First-principles data

Zn3S2Te [P3m1], -1% biaxial strain in the (0001) plane by r2SCAN → lattice constant a 3.945 Å, lattice constant c 9.829 Å, density 4.861 g/cm³, mean distance to the nearest neighbour 2.371 Å, shortest distance from Zn to its first shell of neighbours 2.310 Å, longest distance from Zn to its first shell of neighbours 2.631 Å
Si$_5$GeSn$_4$ [I$\bar{4}$m2], P = 8 GPa by HSE06 → lattice constant a 4.054 Å, lattice constant c 28.68 Å, density 4.846 g/cm³, mean distance to the nearest neighbour 2.472 Å, shortest distance from Si to its first shell of neighbours 2.391 Å, longest distance from Si to its first shell of neighbours 2.511 Å
Mg3ZnSeTe3 [Cm] by HSE06 → lattice constant a 14.69 Å, lattice constant b 4.422 Å, lattice constant c 7.664 Å, density 4.061 g/cm³, mean distance to the nearest neighbour 2.644 Å, β of the conventional cell 99.75 °
PdPtNi$_2$GeSi [P4mm], uniaxial strain ∥ [110]: -0.8% by r2SCAN → lattice constant a 3.565 Å, lattice constant c 6.140 Å, density 11.06 g/cm³, mean distance to the nearest neighbour 2.346 Å, shortest distance from Pt to its first shell of neighbours 2.468 Å, longest distance from Pt to its first shell of neighbours 3.040 Å
L21 HfCo$_2$Ga, uniaxial strain ∥ [111]: -2% by r2SCAN → lattice constant a 5.969 Å, density 11.44 g/cm³, mean distance to the nearest neighbour 2.535 Å, shortest distance from Co to its first shell of neighbours 2.529 Å, longest distance from Co to its first shell of neighbours 2.603 Å, mean transverse strain 0.524 % [measured: unstrained HfCo2Ga (Fm-3m): a = 6.032 Å (298 K)]
Hf$_3$PtS$_3$Se$_5$ [P3m1], ε$_{biax}$ = -2% in the (0001) plane by r2SCAN+rVV10 → lattice constant a 3.613 Å, lattice constant c 23.94 Å, density 7.492 g/cm³, mean distance to the nearest neighbour 2.553 Å, shortest distance from Se to its first shell of neighbours 2.481 Å, longest distance from Se to its first shell of neighbours 2.654 Å
In$_3$Ga$_5$P$_2$As$_6$ [R3m] by r2SCAN → lattice constant a 4.084 Å, lattice constant c 80.46 Å, density 5.164 g/cm³, mean distance to the nearest neighbour 2.471 Å, shortest distance from P to its first shell of neighbours 2.368 Å, longest distance from P to its first shell of neighbours 2.555 Å
B-V2O5 [C2/c] by r2SCAN → lattice constant a 11.85 Å, lattice constant b 4.647 Å, lattice constant c 5.343 Å, density 4.230 g/cm³, mean distance to the nearest neighbour 1.689 Å, β of the conventional cell 103.8 ° [measured: a = 11.964, b = 4.699, c = 5.325 Å (powder, on the paper's own axes); V2O5 (rhombic, Pmmn): density = 3.357 g/cm³ (291 K)]
Rh$_2$InSn$_3$ [Fmm2] by r2SCAN → lattice constant a 5.679 Å, lattice constant b 9.199 Å, lattice constant c 9.035 Å, density 9.523 g/cm³, mean distance to the nearest neighbour 2.793 Å
MgHgS$_2$ [Pmc2$_1$] by r2SCAN → lattice constant a 4.116 Å, lattice constant b 7.055 Å, lattice constant c 6.687 Å, density 4.943 g/cm³, mean distance to the nearest neighbour 2.479 Å
BaSrTe$_2$ [R$\bar{3}$m] by r2SCAN → lattice constant a 4.867 Å, lattice constant c 23.86 Å, density 4.887 g/cm³, mean distance to the nearest neighbour 3.414 Å, shortest distance from Ba to its first shell of neighbours 3.502 Å, longest distance from Ba to its first shell of neighbours 3.502 Å
Sn3SiGe4 [Amm2] by r2SCAN → lattice constant a 4.231 Å, lattice constant b 8.464 Å, lattice constant c 12.03 Å, density 5.202 g/cm³, mean distance to the nearest neighbour 2.535 Å, shortest distance from Si to its first shell of neighbours 2.518 Å
CaMgGe [P4/nmm] by r2SCAN → lattice constant a 4.400 Å, lattice constant c 7.311 Å, density 3.215 g/cm³, mean distance to the nearest neighbour 2.881 Å
MgCu4P2 [P42/mnm] by r2SCAN → lattice constant a 7.117 Å, lattice constant c 3.743 Å, density 5.963 g/cm³, mean distance to the nearest neighbour 2.344 Å
LaVO$_4$ [I4$_1$/a], P = 1.5 GPa by r2SCAN → lattice constant a 5.182 Å, lattice constant c 11.90 Å, density 5.277 g/cm³, mean distance to the nearest neighbour 1.848 Å
Ca2InSbO6 [C2/m] by HSE06 → lattice constant a 9.682 Å, lattice constant b 5.650 Å, lattice constant c 5.607 Å, density 5.437 g/cm³, mean distance to the nearest neighbour 2.059 Å, β of the conventional cell 124.7 °
SrLi$_2$GeS$_2$Se$_2$ [C2], ε$_{biax}$ = -2% in the (001) plane by r2SCAN → lattice constant a 10.17 Å, lattice constant b 6.594 Å, lattice constant c 6.738 Å, density 3.720 g/cm³, mean distance to the nearest neighbour 2.407 Å, shortest distance from Sr to its first shell of neighbours 3.124 Å
AgZn$_2$AlS$_4$ [I$\bar{4}$2m] by r2SCAN → lattice constant a 5.538 Å, lattice constant c 10.63 Å, density 4.012 g/cm³, mean distance to the nearest neighbour 2.314 Å, mean distance from S to its 4 nearest neighbours 2.370 Å
CdIn$_2$SiO$_6$ [R3], ε$_{biax}$ = +2.25% in the (0001) plane by r2SCAN → lattice constant a 5.427 Å, lattice constant c 13.81 Å, density 6.591 g/cm³, mean distance to the nearest neighbour 1.932 Å, shortest distance from O to its first shell of neighbours 1.817 Å, longest distance from O to its first shell of neighbours 1.856 Å
LiSc$_2$NbO$_6$ [R3] by r2SCAN → lattice constant a 5.279 Å, lattice constant c 14.34 Å, density 4.113 g/cm³, mean distance to the nearest neighbour 1.990 Å
Sn$_6$SiC [P3m1], ε$_{biax}$ = +0.75% in the (0001) plane by r2SCAN → lattice constant a 4.312 Å, lattice constant c 14.23 Å, density 5.451 g/cm³, mean distance to the nearest neighbour 2.531 Å, shortest distance from C to its first shell of neighbours 2.188 Å, longest distance from C to its first shell of neighbours 2.188 Å
BaCaIrAgN [Imma], ε$_{biax}$ = +1% in the (001) plane by r2SCAN → lattice constant a 7.610 Å, lattice constant b 7.693 Å, lattice constant c 7.732 Å, density 7.212 g/cm³, mean distance to the nearest neighbour 2.520 Å, shortest distance from Ag to its first shell of neighbours 3.325 Å
LaAlTe$_2$ [Pm] by HSE06 → lattice constant a 4.473 Å, lattice constant b 4.406 Å, lattice constant c 6.320 Å, density 5.988 g/cm³, mean distance to the nearest neighbour 2.863 Å, β of the conventional cell 110.4 °
PbSi$_3$C$_3$Sn [Pm], ε$_{biax}$ = +1% in the (001) plane by r2SCAN → lattice constant a 6.229 Å, lattice constant b 3.255 Å, lattice constant c 6.401 Å, density 5.709 g/cm³, mean distance to the nearest neighbour 1.995 Å, shortest distance from Sn to its first shell of neighbours 2.250 Å